DFT results

Q: What does r²SCAN-L give for hcp nickel [P63/mmc] ([0001] axis strained uniaxially by +3%)?
A: The V/N is 10.9 Å³/atom.
When unstrained Ni (Fm-3m) is measured, the volume is 10.94 Å³/atom (diffraction).

Q: What does rVV10 give for C18H14O2S2 [P-1] (at p = 1 GPa) (remark: without LO-TO splitting)?
A: The top zone-centre optical mode is 3135 cm-1.

Task: estimate the DFT-LDA result for In4Cd3 [R-3m] (at p = 3 GPa).
Answer: V/N 22.0 Å³/atom

Task: estimate the HSE06+D3 result for hexabromodisilane (SiBr3) [R-3] (at the lattice parameters of SiI3).
Answer: theoretical Eg (direct) 5.342 eV, shear modulus (VRH average) 0.58 GPa, isotropic Young's modulus in the Voigt–Reuss–Hill (VRH) scheme 1.40 GPa, C11 1.64 GPa, C12 0.44 GPa and C13 0.23 GPa

Q: What does hybrid DFT (HSE06) give for Na5NpO6 [C2/m] (+2.25% biaxial strain in the (100) plane, other dimensions held) (remark: doubtful)?
A: The directionally averaged hole effective mass (harmonic mean) is 3.369 m₀.

Q: What does DFT (r2SCAN) give for CrPt5 [P4/mmm] (remark: doubtful)?
A: The E_f is -0.14 eV atom⁻¹.

Q: What does DFT (PBEsol) give for MgSnSe2 [P4/nmm]?
A: The E_f is -0.81 eV atom⁻¹.

Q: What does r²SCAN+D3(BJ) give for TiZr3S4Se4 [P3m1] (at the lattice parameters of TiW3S4Se4)?
A: The density of states N(E) averaged over approximately EF ± 0.4 eV is 0.372 states/eV per atom, the C11 is 80.40 GPa, the C12 is 171.8 GPa, the C13 is 25.45 GPa, the C33 is 84.60 GPa and the C44 is -1.28 GPa.

Q: What does HSEsol give for Ni2Fe2Co2Pd [Cm] (R3m ordering, 25% unlike pairs) (remark: doubtful: the cells may be in different spin or electronic states, so their differences needn't come from the stated change)?
A: The magnetic moment is 1.72 μB per atom.

Q: What does DFT-LDA give for bismuth sulfide bromide (BiSBr) [Pnma] (at the lattice parameters of BiSI)?
A: The me* is 0.38 m₀.

Task: estimate the DFT (r2SCAN) result for zirconium monotelluride (ZrTe) [I41md] (remark: doubtful).
Answer: unit cell dimension c 13.27 Å

Task: estimate the DFT-LDA result for Au5Zn [P-62m].
Answer: theoretical E_gap 0.00 eV

Q: What does DFT-LDA give for tetragonal calcium titanium oxide perovskite ([100] axis strained uniaxially by +1.6%)?
A: The directionally averaged hole effective mass (harmonic mean) is 1.849 m₀.

Q: What does WC give for BaAl2TiO6 [R32]?
A: The directionally averaged hole effective mass (harmonic mean) is 1.008 m₀.

Q: What does DFT (PBEsol) give for Sc6FeAg2 [Amm2]?
A: The density of states N(E) averaged over approximately EF ± 0.2 eV is 1.542 states/eV per atom.

Q: What does hybrid DFT (HSE06) give for Au3Ge [Pmmn]?
A: The theoretical E_gap is 0.00 eV.